Calculated properties

In$_2$Al$_3$N$_5$ (#71) by SevenNet-0 (machine-learned potential) -> atomic volume 10.6 Å^3/atom
CdGa$_2$Te$_4$ (cadmium gallium telluride) (#111) by DFT-PBEsol -> atomic volume 31.5 Å^3/atom; vs experimental value: CdGa2Te4 (I-4): volume = 31.32 Å³/atom (diffraction)
Pd$_{11}$Zr$_9$ (#87), under 16 GPa pressure by DFT-PBEsol -> electronic DOS in a window of about ±0.4 eV centered on the Fermi energy 0.845 states/eV per atom
Cd$_2$Au$_3$PdCa$_2$ (#156) by vdW-DF3-opt2 -> electronic DOS in a window of about ±0.2 eV centered on the Fermi energy 0.371 states/eV per atom
AgMn$_2$Ta$_3$ (#123) by DFT-r2SCAN -> atomic volume 15.3 Å^3/atom
NiCuZr$_4$ (#97) by mBEEF -> electronic DOS in a window of about ±0.2 eV centered on the Fermi energy 1.020 states/eV per atom
NiMg$_4$O$_5$ (#12), 120° spin spiral by DFT-PBEsol -> net magnetic moment μ 0.00 μ_B/atom
NiCdRbCsF$_6$ (#216), ferromagnetic configuration by DFT-r2SCAN -> heat of formation -2.66 eV per atom